DFT results

compound, space group, method, volume [Å³/atom], measured
rhombohedral FeF3, -, r2SCANh, 12.8, volume 12.98 Å³/atom (diffraction)
CsCrO2, I-4, DFT-r2SCAN, 18.1, -
Cs2LiMnO4, Cmc21, r2SCAN+U, 18.5, -
NaMnFeF6, P42nm, r2SCAN+U, 12.8, -
KMnBr3, I4/mcm, r2SCAN+U+rVV10, 29.0, -
HAsO3, P1, DFT-r2SCAN, 12.0, -
BeMn2O4, Pnma, DFT-HSE06, 9.4, -
RaGa2Cl8, P422, optB86b-vdW, 32.7, -